DFT results

When AgZn3InS5 (P1) (at 2 GPa) is calculated with PBEsol, the minimum optical phonon frequency ω$_{min}$ at the Γ point (imaginary modes negative) is 43.82 cm-1.
We ran r2SCAN+SOC on AlGa$_2$YAs$_4$ (No. 121) and found that its formation enthalpy is -0.59 eV atom⁻¹.
When Fr2AgAsCl6 (Fm-3m) (+1.2% biaxial strain in the (001) plane) is calculated with MS-B86bl, the computed bandgap energy is 1.43 eV.
When YLa$_3$TeSe$_3$At$_4$ (No. 8) is calculated with HSE06+D3(BJ), the atomic volume is 36.7 A^3/atom.
We ran HSE06 on GaCuTe$_2$ (No. 166) and found that its atomic volume is 22.5 A^3/atom.
We ran r²SCAN on CuY$_2$Lu (No. 123) (constrained to the LaY$_2$Cu lattice) and found that its mean nearest-neighbour (NN) spacing is 3.151 Å and its average distance from the Lu site to its 12 nearest neighbors is 3.678 Å.
We ran r²SCAN on SrSe3 (Pc) (remark: doubtful) and found that its low-frequency dielectric constant is 11.1.
We ran PBEsol on ordered Hg$_{0.25}$Mg$_{0.75}$S$_{0.75}$Se$_{0.25}$ (No. 160) and found that its minimum optical phonon frequency ω$_{min}$ at the Γ point (imaginary modes negative) is 27.53 cm-1.
We ran GFN1-xTB (tight binding) on zinc-blende InP (F-43m) and found that its atomic volume is 26.7 A^3/atom. Experiment gives InP (F-43m) a volume of 25.03 Å³/atom (diffraction).
We ran r²SCAN on MnNiCu2 (I-4m2) (remark: without LO-TO splitting) and found that its ω$_{max}$(Γ) is 268 cm-1.
When PdRb$_2$AsP (No. 11) (+1.2% (001) biaxial strain) is calculated with r²SCAN, the atomic volume is 30.3 A^3/atom.
When Ni$_2$PdRuSi$_8$ (No. 123) is calculated with HSE06 (remark: without LO-TO splitting), the ω$_{max}$(Γ) is 429 cm-1.
When CuCo$_2$Ti$_3$ (No. 123) (+1.5% (001) biaxial strain) is calculated with EAM (force field), the E$_{strained}$ − E$_{unstrained}$ is 0.543 meV atom⁻¹ and the mean in-plane stress (negative in compression) is 0.447 GPa.
We ran OFR2 on VNbSi (No. 129) and found that its atomic volume is 14.5 A^3/atom.
When AuNi$_2$La$_3$ (No. 123) (constrained to the Y$_3$Ni$_2$Au lattice) is calculated with HISS, the computed bandgap energy is 0.00 eV.
When Sn$_2$PbZnP$_3$Sb (No. 1) is calculated with PET-OMAD-S (machine-learned potential), the formation enthalpy is 0.05 eV atom⁻¹.